HSE06 gives orthorhombic tungsten(VI) oxide (space group #60) (P = 6 GPa) a cell volume per atom of 12.5 Å3/atom. In the lab, WO3 (P21/c) at ambient pressure shows a volume of 13.24 Å³/atom (diffraction).